At the GGA-PBEsol level, Sr<sub>2</sub>MoO<sub>4</sub> (space group I4/mmm) (under an applied pressure of 6 GPa) shows a mean atomic volume of 13.3 Å3/atom.
At the r²SCAN level, PbSrNb<sub>2</sub>O<sub>6</sub> (space group P4/mmm) (+2.4% equibiaxial strain in (001)) shows a perpendicular strain ε<sub>⊥</sub> along the (001) normal of -1.488 %.
According to GGA-PBEsol, Cd<sub>2</sub>Mg<sub>2</sub>S<sub>3</sub>Se (space group Cm) has an average of the 4 shortest interatomic distances from the Mg site of 2.493 Å.
According to r²SCAN, lanthanum hexaboride (LaB<sub>6</sub>) (space group Pm-3m) has a mean atomic volume of 10.2 Å3/atom. When it is measured, the volume is 10.26 Å³/atom (diffraction).
At the LDA level, Pd<sub>2</sub>CuIn (space group P-6m2) (under an applied pressure of 4 GPa) shows a density of electronic states g(E) within roughly 0.2 eV on either side of the Fermi level of 0.505 states/eV per atom.
According to GFN1-xTB (tight binding), ZrSi3C4 (space group P3m1) has an effective mass of electrons of 2.05 mₑ.
According to AM05, K₂InBiI₆ (space group Fm-3m, cubic) (under an applied pressure of 4.5 GPa) has a mean atomic volume of 40.3 Å3/atom.
At the PET-OMat-S+D3(BJ) (machine-learned potential) level, Ga<sub>12</sub>P<sub>6</sub>As<sub>3</sub>BiSb<sub>2</sub> (space group P1) shows a lowest optical phonon frequency at Γ (imaginary shown as negative) of 32.18 cm-1.
According to r²SCAN, W2SiC (space group P4/mmm) (on the lattice of Ta2SiC) has an elastic stiffness c13 of 105.8 GPa, an elastic stiffness c33 of 365.0 GPa, an elastic stiffness c44 of 43.74 GPa, an isotropic Poisson ratio (VRH) of 0.336, a polycrystalline longitudinal sound velocity of 4.821 km s⁻¹ and a polycrystalline transverse sound velocity of 2.398 km s⁻¹.
According to PET-OMat-S (machine-learned potential), YZn<sub>4</sub>Al<sub>8</sub> (space group I4/mmm) has a mean atomic volume of 17.1 Å3/atom.
According to WC, FePdNi<sub>2</sub> (space group R3m) (-3% [0001] uniaxial strain, lateral dimensions fixed) has a density of electronic states g(E) within roughly 0.2 eV on either side of the Fermi level of 1.228 states/eV per atom, an avg. Fermi velocity v<sub>F</sub> of 2.535 10⁵ m/s, a near-E<sub>F</sub> spin polarization of -71.50 % and a max. atomic spin moment m<sub>s</sub> of 2.806 μ_B.
According to GGA-PBEsol, ZrSi<sub>5</sub>N<sub>8</sub> (space group F-43m) has a mean atomic volume of 9.2 Å3/atom.
According to SevenNet-l3i5 (machine-learned potential), rock-salt sodium iodide has a formation energy from the elements of -1.37 eV atom⁻¹. In the lab, it shows a formation enthalpy of -287.9 kJ/mol (rock salt (B1), 298 K).
At the r²SCAN level, RuPdGe<sub>2</sub> (space group Pmn2<sub>1</sub>) (+1.5% equibiaxial strain in (100)) shows a largest Pd–ligand distance in the first coordination shell of 2.622 Å and a perpendicular strain ε<sub>⊥</sub> along the (100) normal of -1.511 %.
According to GGA-PBEsol, Pb<sub>2</sub>HfSnO<sub>6</sub> (space group I4/m) has a formation energy from the elements of -2.09 eV atom⁻¹.
At the GGA-PBE level, HfSiC2 (space group P3m1) (-1% uniaxial strain along [0001]) shows a calculated band gap E<sub>g</sub> of 1.34 eV.